| Formula | Space group | Case | measured | Theory | Remark | Atomic volume [Å³ per atom] |
|---|---|---|---|---|---|---|
| LiH | Fm-3m | - | volume 8.45 Å³/atom (diffraction) | DFT-PBEsol | - | 7.8 |
| PbCuO2 | P4/nmm | biaxial ε∥ = -1.6%, (001) plane | - | DFT (LDA) | - | 14.3 |
| Zn6WO8 | Fm-3m | at 8 gigapascals | - | r2SCAN+rVV10 | - | 10.2 |
| Ga3AlP4 | Amm2 | biaxial ε∥ = -1.5%, (001) plane | - | GFN1-xTB (tight binding) | - | 21.9 |
| MnFeAs | P4/nmm | -1.5% uniaxial strain parallel to [110] | unstrained MnFeAs (P4/nmm): volume 14.00 Å³/atom (diffraction) | PET-OMat-S (machine-learned potential) | - | 13.5 |
| FeVN2 | R-3m | - | - | DFT-PBE | - | 8.3 |
| In4C2Ge | R3m | - | - | rev-vdW-DF2 | - | 20.8 |
| AuBi3 | P4/mmm | - | - | PET-OMat-S (machine-learned potential) | - | 33.3 |
| PbCaHf2O6 | Pmm2 | at 6 gigapascals | - | DFT-PBEsol | - | 13.3 |
| MoReS4 | P-6m2 | - | - | PBE+D3(BJ) | - | 17.0 |
| In5AlN6 | P31m | - | - | PET-MAD-S 1.6 (machine-learned potential) | - | 14.6 |
| Ta3Mo3Si2C4 | P3m1 | - | - | DFT-PBEsol | - | 12.2 |
| Li2ScInO4 | I-4m2 | - | - | DFT-PBEsol | - | 10.5 |
| MnFe | P4/mmm | - | - | r2SCAN+rVV10 | doubtful | 10.1 |
| MgZn4O5 | I-4m2 | -2.25% uniaxial strain parallel to [001] | - | DFT-PBEsol | - | 11.8 |
| Mn2NiNbO6 | R3 | - | - | DFT-PBEsol | not the ground state | 10.3 |
| Ba3HfSn2O9 | P4/mmm | biaxial ε∥ = -2%, (001) plane | - | PET-OMat-S (machine-learned potential) | - | 14.3 |
| IrPtNi2Si4 | Pm | - | - | MACE-MPA-0 (machine-learned potential) | - | 13.6 |
| Hg2SeTe | R-3m | - | - | DFT-r2SCAN | - | 26.1 |
| wurtzite CdS | - | biaxial ε∥ = +0.75%, (0001) plane | unstrained CdS (P63mc): volume 25.12 Å³/atom (diffraction) | SevenNet-0 (machine-learned potential) | - | 26.5 |
| antiperovskite Li3OBr | - | - | volume 13.35 Å³/atom (diffraction) | DFT-r2SCAN | - | 12.4 |
| BaGa2H2 | P-3m1 | - | volume 17.40 Å³/atom (diffraction) | DFT-PBEsol | - | 16.8 |
| Ru7Rh2Pt5 | P3m1 | - | - | DFT-PBEsol | - | 14.0 |
| LiAsO3 | R-3c | biaxial ε∥ = +1.5%, (0001) plane | unstrained LiAsO3 (R-3): volume 9.48 Å³/atom (diffraction) | DFT-PBEsol | - | 11.3 |
| Al2PSb | R3m | biaxial ε∥ = +1%, (0001) plane | - | DFT-PBEsol | - | 25.0 |
| SrReH9 | P63/mmc | - | - | DFT (LDA) | - | 8.4 |
| HfCoCuAl | Pmm2 | - | - | optB86b-vdW | - | 14.4 |
| BiTaSe4 | P-6m2 | -1.5% biaxial strain in the (0001) plane | - | PBE+D3(BJ) | - | 23.6 |
| B3P2Sb | Imm2 | - | - | WC | - | 13.4 |
| CdZnS2 | R-3m | - | - | DFT (LDA) | - | 17.3 |
| Ga2Al2GeO8 | Cm | +1% uniaxial strain parallel to [001] | - | SevenNet-l3i5 (machine-learned potential) | - | 10.8 |
| Sc5Al2P7 | C2/m | biaxial ε∥ = +1%, (010) plane | - | vdW-DF-cx | - | 18.2 |